Formula & Space group & Case & measured & Method & Remark & Result \\
\hline
PbPt$_6$Sb & P4/mmm & -1.5% [110] uniaxial strain & - & RPBE & doubtful & D(E) averaged from about 0.2 eV below to about 0.2 eV above E$_F$ 0.555 states/eV per atom \\
RuMnAs & P$\bar{6}$2m & biaxial ε$_∥$ = +1.5%, (0001) plane & - & DFT (PBEsol) & - & D(E) averaged from about 0.2 eV below to about 0.2 eV above E$_F$ 0.514 states/eV per atom; degree of spin polarisation around E$_F$ -51.75 %; highest spin magnetic moment among all atomic sites 3.464 Bohr magnetons; E$_{strained}$ − E$_{unstrained}$ 5.324 meV atom⁻¹; mean in-plane stress σ$_∥$ (positive = tensile) 3.797 GPa \\
Sn4SiGe3 & Cm & +3% biaxial strain in the (001) plane & - & DFT (PBEsol) & - & D(E) averaged from about 0.2 eV below to about 0.2 eV above E$_F$ 0.129 states/eV per atom; E$_{strained}$ − E$_{unstrained}$ 14.18 meV atom⁻¹; mean in-plane stress σ$_∥$ (positive = tensile) 2.683 GPa \\
Pb$_2$SnCGe$_2$ & P3m1 & - & - & DFT (PBE) & - & D(E) averaged from about 0.2 eV below to about 0.2 eV above E$_F$ 0.407 states/eV per atom \\
NiCuO$_4$ & - & 2D slab & - & DFT (r2SCAN) & - & D(E) averaged from about 0.2 eV below to about 0.2 eV above E$_F$ 0.255 states/eV per atom; degree of spin polarisation around E$_F$ 96.79 %; highest spin magnetic moment among all atomic sites 0.420 Bohr magnetons \\
Cu$_3$ZnMg$_2$ & R$\bar{3}$m & - & - & DFT (PBEsol) & - & D(E) averaged from about 0.2 eV below to about 0.2 eV above E$_F$ 0.374 states/eV per atom \\
Al$_4$Ni$_3$Pt & R3 & -0.5% [0001] uniaxial strain & - & DFT (PBEsol) & doubtful & D(E) averaged from about 0.2 eV below to about 0.2 eV above E$_F$ 0.256 states/eV per atom \\
CsCl-type LiAu & Pm-3m & +1.2% shear strain between [001] and [110] & - & RPBE & - & D(E) averaged from about 0.2 eV below to about 0.2 eV above E$_F$ 0.230 states/eV per atom; average electron speed at the Fermi level 11.37 10⁵ m/s; E$_{strained}$ − E$_{unstrained}$ 0.234 meV atom⁻¹; shear component of the stress tensor 0.391 GPa \\
Pt5NiSi3 & Amm2 & -3% biaxial strain in the (001) plane, other dimensions held & - & DFT (PBEsol) & - & D(E) averaged from about 0.2 eV below to about 0.2 eV above E$_F$ 0.202 states/eV per atom; E$_{strained}$ − E$_{unstrained}$ 41.24 meV atom⁻¹; mean in-plane stress σ$_∥$ (positive = tensile) -17.17 GPa \\
Nb$_2$TaCaO$_6$ & Amm2 & - & - & DFT (PBEsol) & - & D(E) averaged from about 0.2 eV below to about 0.2 eV above E$_F$ 0.285 states/eV per atom \\
MnAs & Pnma & - & MnAs (P63/mmc): ordered moment 3.3 μB (for Mn, at 4 K, by neutron diffraction) & MS2 & - & D(E) averaged from about 0.2 eV below to about 0.2 eV above E$_F$ 0.538 states/eV per atom; degree of spin polarisation around E$_F$ -28.89 %; highest spin magnetic moment among all atomic sites 1.887 Bohr magnetons \\
B2 PtMn & - & - & - & DFT (LDA) & not the ground state; doubtful & D(E) averaged from about 0.2 eV below to about 0.2 eV above E$_F$ 0.778 states/eV per atom; average electron speed at the Fermi level 3.954 10⁵ m/s; degree of spin polarisation around E$_F$ -50.99 % \\
TaScLi$_2$ & Pmm2 & +0.75% [100] uniaxial strain & - & DFT (LDA) & doubtful: the average over energy may be far from the value at the Fermi level itself, and can even change the other way & D(E) averaged from about 0.2 eV below to about 0.2 eV above E$_F$ 0.743 states/eV per atom \\
Al$_6$CuPt$_2$ & P$\bar{3}$m1 & at 6 GPa & - & TPSS & - & D(E) averaged from about 0.2 eV below to about 0.2 eV above E$_F$ 0.328 states/eV per atom \\
Ru$_2$NbTa & P4/mmm & biaxial ε$_∥$ = +1.5%, (001) plane & - & PBEsol+SOC & - & D(E) averaged from about 0.2 eV below to about 0.2 eV above E$_F$ 0.919 states/eV per atom \\
NaSb & P4/mmm & biaxial ε$_∥$ = +2%, (001) plane & - & DFT (r2SCAN) & - & D(E) averaged from about 0.2 eV below to about 0.2 eV above E$_F$ 0.312 states/eV per atom; average electron speed at the Fermi level 11.80 10⁵ m/s \\
VTa$_4$C$_5$ & C2/m & - & - & DFT (r2SCAN) & - & D(E) averaged from about 0.2 eV below to about 0.2 eV above E$_F$ 0.327 states/eV per atom \\
WNbCN & Pmma & biaxial ε$_∥$ = -3%, (001) plane & - & DFT (PBE) & - & D(E) averaged from about 0.2 eV below to about 0.2 eV above E$_F$ 0.223 states/eV per atom; E$_{strained}$ − E$_{unstrained}$ 43.69 meV atom⁻¹; mean in-plane stress σ$_∥$ (positive = tensile) -23.15 GPa \\
Ti2HgN2 & P4mm & - & - & rSCAN & - & D(E) averaged from about 0.2 eV below to about 0.2 eV above E$_F$ 0.494 states/eV per atom \\
InBiSb$_2$Te$_6$ & Cm & +2% [010] uniaxial strain & - & PBE+D3(BJ) & doubtful & D(E) averaged from about 0.2 eV below to about 0.2 eV above E$_F$ 0.064 states/eV per atom \\
BaSnO2S & P4/mmm & at 8 GPa & - & DFT (PBEsol) & doubtful & D(E) averaged from about 0.2 eV below to about 0.2 eV above E$_F$ 0.060 states/eV per atom \\
NbTiGe$_2$ & Cmmm & at 10 GPa & - & PBE+SOC & - & D(E) averaged from about 0.2 eV below to about 0.2 eV above E$_F$ 0.488 states/eV per atom; average electron speed at the Fermi level 4.344 10⁵ m/s \\
Ni$_3$PdGe$_4$ & Pm & - & - & WC & - & D(E) averaged from about 0.2 eV below to about 0.2 eV above E$_F$ 0.297 states/eV per atom \\
NiAs-type PbPt & - & - & - & DFT (LDA) & - & D(E) averaged from about 0.2 eV below to about 0.2 eV above E$_F$ 0.511 states/eV per atom; average electron speed at the Fermi level 7.567 10⁵ m/s \\
TaMn2B6 & P6/mmm & - & - & revTPSS & - & D(E) averaged from about 0.2 eV below to about 0.2 eV above E$_F$ 0.294 states/eV per atom; degree of spin polarisation around E$_F$ -18.32 %; highest spin magnetic moment among all atomic sites 1.786 Bohr magnetons \\
Fe$_3$Co$_2$ & R$\bar{3}$m & - & - & DFT (PBE) & - & D(E) averaged from about 0.2 eV below to about 0.2 eV above E$_F$ 1.089 states/eV per atom; degree of spin polarisation around E$_F$ -63.15 %; highest spin magnetic moment among all atomic sites 2.565 Bohr magnetons \\
Hf2ZrTiN4 & P2/m & +2% biaxial strain in the (100) plane & - & SCAN & - & D(E) averaged from about 0.2 eV below to about 0.2 eV above E$_F$ 0.348 states/eV per atom \\
CoWHf & Fmmm & +1.5% (100) biaxial strain, out-of-plane dimension fixed & - & DFT (PBEsol) & - & D(E) averaged from about 0.2 eV below to about 0.2 eV above E$_F$ 0.836 states/eV per atom; mean in-plane stress σ$_∥$ (positive = tensile) 7.520 GPa \\
Zr2S3Te & P3m1 & - & - & PBE+D3(BJ) & - & D(E) averaged from about 0.2 eV below to about 0.2 eV above E$_F$ 0.222 states/eV per atom \\
PbSiCSn & R3m & - & - & PBE+rVV10L & - & D(E) averaged from about 0.2 eV below to about 0.2 eV above E$_F$ 0.357 states/eV per atom; average electron speed at the Fermi level 8.196 10⁵ m/s \\
WHfCSi & R3m & - & - & rSCAN & - & D(E) averaged from about 0.2 eV below to about 0.2 eV above E$_F$ 0.354 states/eV per atom; average electron speed at the Fermi level 4.072 10⁵ m/s \\
TiHf$_2$N$_2$O & I4/mmm & - & - & DFT (PBEsol) & - & D(E) averaged from about 0.2 eV below to about 0.2 eV above E$_F$ 0.461 states/eV per atom \\